DFT results

HSE06 hybrid DFT predicts that the (110) surface of BeH2 [I-42d] (8.3 Å film) has a theoretical bandgap of 5.31 eV.

HSE06 hybrid DFT gives PdLa$_3$Ge$_3$ [Imm2, No. 44] a theoretical bandgap of 0.00 eV.

BEEF-vdW predicts that a (100)-oriented surface of AuRh$_2$Hf$_2$ [P4/mbm, No. 127] (t$_{film}$ = 11.0 Å) has a theoretical bandgap of 0.00 eV.

HISS gives the (101) surface of Sc3CuAl2 [P4/mmm] (12.3 Å film) a theoretical bandgap of 0.00 eV.

HSE06+D3 predicts that an ultrathin sheet of B$_7$N$_4$P$_3$ [Cm, No. 8] (number of layers: 1) has a theoretical bandgap of 2.13 eV.

HISS predicts that ZnBeGe$_2$As$_4$ [I$\bar{4}$, No. 82] has a theoretical bandgap of 1.58 eV.

HSE06 hybrid DFT predicts that Zr4SnC2Sb [P-6m2] has a theoretical bandgap of 0.00 eV.

HISS gives BiSc$_8$SbTe$_6$ [Fmm2, No. 42] a theoretical bandgap of 0.00 eV.

DFT (PBEsol) predicts that a (001)-oriented surface of IrLaGe [P2$_1$3, No. 198] (t$_{film}$ = 6.5 Å) has a theoretical bandgap of 0.00 eV. Experimentally, bulk IrLaGe (tI12 (LaPtSi), I41md) has a band gap of 0 eV (a metal, no gap).

HSE06 hybrid DFT predicts that a (100)-oriented surface of Zn$_8$Ta [I4/mmm, No. 139] (t$_{film}$ = 4.1 Å) has a theoretical bandgap of 0.00 eV.

HSE06 hybrid DFT gives a (10$\bar{1}$0)-oriented film of Cu$_2$YLiP$_2$ (ca. 14 Å thick, outermost copper exchanged for gold) a theoretical bandgap of 0.00 eV.

DFT (PBEsol) gives a (110)-oriented surface of Sn$_3$Ba$_2$O$_8$ [C2/m, No. 12] (t$_{film}$ = 17.1 Å) a theoretical bandgap of 1.98 eV.

r2SCAN meta-GGA gives a (10$\bar{1}$1)-oriented film of AlFe$_3$Ge (roughly 8 angstroms thick, using the ordered phase's crystallographic axes, outermost aluminum atoms replaced by indium) a theoretical bandgap of 0.00 eV.

r2SCAN+SOC predicts that InFe$_2$Nb [Fm$\bar{3}$m, No. 225] (remark: doubtful: a missing or small moment may come from starting with too little spin, or none) has a theoretical bandgap of 0.19 eV.

HSE06 hybrid DFT gives the (001) surface of RbMnO4 [Pnma] (3.8 Å film) a theoretical bandgap of 3.75 eV.

HSE03 predicts that a (010)-oriented surface of EuCl$_2$ [Pnma, No. 62] (t$_{film}$ = 8.8 Å) has a theoretical bandgap of 3.23 eV.

DFT (PBEsol) gives a (11$\bar{2}$0)-oriented surface of ZrSc$_2$N$_3$ [P$\bar{3}$m1, No. 164] (t$_{film}$ = 9.5 Å) a theoretical bandgap of 0.00 eV.

vdW-DF3-opt2 predicts that WYB$_4$ [Pbam, No. 55] (remark: doubtful: the k-points may have missed a band edge, or a crossing of bands) has a theoretical bandgap of 0.30 eV.

HSE06 hybrid DFT gives the (001) surface of TiSe2 [Fd-3m] (10.0 Å film) a theoretical bandgap of 0.63 eV. Experimentally, bulk TiSe2 (1T, normal state (1x1x1), P-3m1) has a band gap of 0.08 eV (300 K, ARPES).

DFT (PBEsol) predicts that Al$_6$Pt$_2$CaSr [Amm2, No. 38] has a theoretical bandgap of 0.00 eV.

HSE06 hybrid DFT gives a (110)-oriented film of AlMoTi$_2$ (ca. 14 Å thick, outermost titanium exchanged for tantalum) a theoretical bandgap of 0.00 eV.

r2SCAN+D3(BJ) predicts that a sheet of Hf4Se5Te3 [Pm] (2 layers) has a theoretical bandgap of 0.18 eV.

HISS gives Zn$_2$IrTa [F$\bar{4}$3m, No. 216] a theoretical bandgap of 0.50 eV.

DFT (PBEsol) gives the (100) surface of Zr2Sb [I4/mmm] (8.2 Å film) a theoretical bandgap of 0.00 eV.

r2SCAN meta-GGA predicts that a (11$\bar{2}$0)-oriented surface of SnMgO$_3$ [R3c, No. 161] (t$_{film}$ = 5.3 Å) has a theoretical bandgap of 1.91 eV. Measurements on SnMgO3 (phase not stated) find an optical gap of 3.38 eV (film, direct allowed, spray-deposited from 1:1 Mg:Sn solution, annealed at 500 C, Tauc plot).

TASK gives a sheet of HfZrSnS6 [R3] (2 layers) a theoretical bandgap of 1.57 eV.

PBEsol+U predicts that RuTiO$_3$ [P2$_1$/m, No. 11] has a theoretical bandgap of 0.75 eV.

HSEsol gives Zn$_3$Mg$_2$STe$_4$ [R3m, No. 160] a theoretical bandgap of 1.99 eV.

HSE03 gives an ultrathin sheet of Sn$_4$TiS$_5$Se$_5$ [Cm, No. 8] (number of layers: 1) a theoretical bandgap of 0.81 eV.

HSE06 hybrid DFT gives ordered Ta$_{0.5}$Nb$_{0.5}$Ge$_2$ [C2/m, No. 12] a theoretical bandgap of 0.00 eV.

r2SCAN+SOC predicts that a (110)-oriented surface of ZnYMgCa [F$\bar{4}$3m, No. 216] (t$_{film}$ = 10.4 Å) has a theoretical bandgap of 0.00 eV.

DFT-LDA predicts that OsCsF$_6$ [R$\bar{3}$m, No. 166] has a theoretical bandgap of 0.96 eV.